Simulation summary

* (11-20) CoFe7 surface [P-6m2, no. 187], film 4.9 angstroms in thickness: DFT-PBEsol (remark: doubtful) γ_surf 4.1 J m⁻²
* Mn4MoTi [F-43m, no. 216], neutral antisite manganese on the titanium sublattice, relative to the pure elements, supercell of 24 atoms: DFT-r2SCAN E_f -0.7 eV
* Ag2Ga3Sn3 [C222, no. 21]: DFT-HSE06 (remark: doubtful: it relaxed to a cell whose proportions differ from the given one's by over 8%) near-Fermi-level density of states (DOS, window half-width ≈ 0.4 eV) 0.343 states/eV per atom
* MoNi2 [Cmcm, no. 63]: WC near-Fermi-level density of states (DOS, window half-width ≈ 0.2 eV) 0.572 states/eV per atom
* Se2Zr [R-3m, no. 166], 2D form, 4 layers thick: WC theoretical smallest valence-to-conduction band gap at the same k-point 1.049 eV; vs lab value: bulk Se2Zr (P-3m1): smallest direct gap 1.61 eV
* Ca3Mg4 [P63/m, no. 176], neutral calcium vacancy, supercell of 28 atoms: r2SCAN+D3(BJ)-ATM near-Fermi-level density of states (DOS, window half-width ≈ 0.4 eV) 0.715 states/eV per atom
* Mg2La8In [C2/m], (001) surface, 15.2 Å film: DFT-HSE06 near-Fermi-level density of states (DOS, window half-width ≈ 0.2 eV) 0.906 states/eV per atom
* CuGe2Hg2Na3S8 [C2, no. 5]: DFT (LDA) (remark: doubtful: it includes the strain energy of another functional's geometry) alloy formation enthalpy from the I-42m parent compounds Na2HgGeS4 and Cu2HgGeS4 27.50 meV/atom
* Fe2HfSi2 [Pbcm, no. 57]: DFT-r2SCAN near-Fermi-level density of states (DOS, window half-width ≈ 0.4 eV) 0.495 states/eV per atom, spin polarization near the Fermi level 10.74 %, largest local spin magnetic moment μ_spin 1.758 μB
* Ag3Se4V [P-43m, no. 215]: rSCAN volume 29 Å³/atom
* CIn2Ni6 [Fm-3m, no. 225]: DFT-PBEsol near-Fermi-level density of states (DOS, window half-width ≈ 0.2 eV) 0.657 states/eV per atom, G_VRH 55.71 GPa, VRH-averaged elastic modulus E 151.9 GPa, elastic modulus C11 239.7 GPa, elastic modulus C12 158.4 GPa, elastic modulus C44 68.81 GPa
* (100) Ag2Al surface [C2/c, no. 15], film 3.5 angstroms in thickness: BEEF-vdW near-Fermi-level density of states (DOS, window half-width ≈ 0.2 eV) 0.500 states/eV per atom
* ScRu2Bi [Fm-3m]: DFT-HSE06 theoretical band-gap energy 0.0 eV
* β-Mn-type Al2CMo3, germanium-on-carbon substitution, substitution level 1/4: r2SCAN+D3(BJ) near-Fermi-level density of states (DOS, window half-width ≈ 0.4 eV) 0.575 states/eV per atom
* F6Na2Nb [P42/mnm, no. 136], antimony-on-niobium substitution, substitution level 1/4: OFR2 (remark: doubtful: it includes the strain energy of another functional's geometry) ΔE_sub 2.2 eV
* Ag2CuSiS4 [I-4], Co substituting for Cu, 1 in 4: MACE-MPA-0 (machine-learned potential) ΔE_sub 0.0 eV
* C16Ca7Mg [Fmmm, no. 69]: DFT-HSE06 theoretical density 2.053 g/cm^3, average nearest-neighbour interatomic distance 1.652 Å, unit-cell parameter a 10.60 Å, unit-cell parameter b 12.11 Å, unit-cell edge length c 12.53 Å, avg. distance from Mg to its 2 NNs 2.187 Å
* CaIrO3-type F3NaNi, neutral fluorine vacancy (site 2 of 2), relative to the pure elements, supercell of 30 atoms: DFT-r2SCAN (remark: not the ground state) E_f 5.1 eV
* Cs2CdS2 [Ibam], P substituting for S, 1 in 12: DFT-HSE06 theoretical widest DOS gap near the Fermi level EF 1.527 eV, theoretical highest occupied to lowest unoccupied eigenvalue gap 1.527 eV, total spin magnetic moment of the cell 1 μB, largest local spin magnetic moment μ_spin 0.548 μB
* Rb2KTlBr4 [P2/m], neutral Br vacancy (next to 2 K, 3 Rb and 1 Tl), 32-atom cell, from the pure elements: MACE-MPA-0 (machine-learned potential) E_f 3.0 eV
* Al6NiZn2 [P31m, no. 157], neutral zinc vacancy, supercell of 27 atoms: SG4 near-Fermi-level density of states (DOS, window half-width ≈ 0.4 eV) 0.371 states/eV per atom
* LaAu2ZnAl2 [P-3m1], (11-20) surface, 8.8 Å film: DFT-PBEsol γ_surf 1.1 J m⁻²
* CaMn2O6Sn [R3, no. 146], cadmium-on-manganese substitution (site 2 of 2), substitution level 1/8: DFT-PBEsol (remark: doubtful: two programs disagree under PBEsol) ΔE_sub 0.8 eV
* S6Y5 [C2/m, no. 12], neutral hydrogen at an interstitial site, supercell of 33 atoms, under sulfur-rich conditions: DFT (LDA) (remark: doubtful: it includes the strain energy of another functional's geometry) E_f 0.0 eV